DFT results

crystal; symmetry; system; experimental value; method; atomic volume [Å³ per atom]
minium (red lead); -; -; volume = 18.20 Å³/atom (293 K, diffraction); r²SCAN; 18.8
Ru4Rh5; No. 139; -; -; r²SCAN; 13.6
Ba2NiUO6; No. 225; -; -; r²SCAN; 14.5
La2SnO; No. 129; -; -; r²SCAN; 26.7
Nb36N37; No. 187; no spin; -; r²SCAN; 10.9
NbMnGe; No. 189; -; volume = 14.94 Å³/atom (diffraction); r²SCAN; 15.4
CaIr2Ga2; P4/nmm; -; -; r²SCAN; 18.1
Mg16Zn16TeS31; No. 44; -; -; r²SCANh; 21.3
Zr6CoSn2; No. 189; -; -; r²SCAN; 21.4
Pr2CoGa4Si2; No. 139; -; -; r²SCAN; 19.3
Zr5Ga2C3; R-3m; -; -; GGA-PBEsol; 15.8
TbAl4; No. 74; -; -; r²SCAN; 18.8
TbAlSn2O7; No. 14; -; -; r²SCAN+rVV10; 12.9
CrTi3Te8; C2/m; -; -; r²SCAN+rVV10; 27.1
sodium trititanate; No. 11; -; volume = 12.16 Å³/atom (diffraction); r²SCAN; 12.1
Pt11ZnGe24; No. 10; -; -; r²SCAN; 17.8